First-principles data

Formula & Symmetry & Case & Theory & Remark & Volume per atom [Å3/atom] & experimental value \\
\hline
FrRbAg2Te2 & C2/m & - & PBEsol & - & 35 & - \\
ordered In0.25Ga0.25Al0.5N & I-4 & +1.5% (001) biaxial strain & PBEsol & - & 12 & - \\
MgCuRhSc & F-43m & - & HSE06 & - & 16 & - \\
In4SiGe3P4 & Cm & - & PET-MAD-S 1.6 (machine-learned potential) & - & 25 & - \\
Sn2ZrS2Se4 & C2/m & P = 0.5 GPa & r²SCAN+D3(BJ) & - & 25 & - \\
Ru2YGeSi & I4mm & +3% (001) biaxial strain & PET-OMat-S (machine-learned potential) & - & 18 & - \\
K6O2S & P-31m & - & LDA & - & 28 & - \\
Al3Ir2 & I4/mmm & - & HSE06 & - & 14 & - \\
vanadia & P-1 & - & SevenNet-0 (machine-learned potential) & doubtful: it relaxed to a cell whose proportions differ from the given one's by over 8% & 15 & V2O5 (Pmmn): volume = 12.91 Å³/atom (diffraction) \\
Zn3Pt6Mo2Cr & Cmmm & - & r2SCAN & not the ground state & 15 & - \\
AlB3N4 & Cm & +0.8% [100] uniaxial strain & vdW-DF-C09 & - & 9 & - \\
Al3PAs2 & P3m1 & +1.6% (0001) biaxial strain & PET-OMat-S+D3(BJ) (machine-learned potential) & - & 22 & - \\
TaHfSi2P2 & P4mm & - & AM05 & - & 15 & - \\
NbHfSi2O7 & C2 & - & HSE06 & - & 12 & - \\
HfTiGe2O8 & I-4 & at 4 GPa & vdW-DF3-opt1 & - & 10 & - \\
HfZrNbN3 & P-6m2 & - & r2SCAN & - & 11 & - \\
HgPb3STe3 & Pm & - & PBEsol & - & 36 & - \\
ordered Mg0.6Zn0.4S0.6Se0.4 & R3m & -2.25% [1-100] uniaxial strain & PBEsol & - & 22 & - \\
CaHOBr & P6_3mc & - & HSEsol+SOC & - & 17 & - \\
CdAl4As4S & R3m & +1% biaxial strain in the (10-10) plane & PBEsol & - & 23 & - \\
Ga6PN3Sb2 & Cm & - & HSE06 & - & 19 & - \\
ordered In0.4Al0.6P & I-4m2 & P = 2 GPa & PET-MAD-S 1.6 (machine-learned potential) & - & 22 & - \\
SnHgAg2S3Se & Cm & +2% [010] uniaxial strain & r2SCAN & - & 26 & - \\
NaCd2InS4 & I-42m & - & PBEsol & - & 26 & - \\
SnRh2Cd & Fm-3m & - & r2SCAN & - & 16 & - \\
In2Cu2Co & P3m1 & P = 4 GPa & HSE12s & doubtful: the cell isn't fully relaxed & 17 & - \\
LaGa4 & I4/mmm & - & MACE-MPA-0 (machine-learned potential) & - & 21 & - \\
Ru3V2Zr & P4/mmm & - & PET-MAD-S 1.6 (machine-learned potential) & - & 15 & - \\
ordered CdAs1.5P0.5 & C2 & - & PBEsol & - & 24 & - \\
Al7AuLa2 & P4mm & - & vdW-DF-C09 & - & 21 & - \\
Cd3BAsO3 & P6_3/mmc & - & PBEsol & - & 15 & - \\
PdAgO2 & Pmmm & - & WC & - & 14 & - \\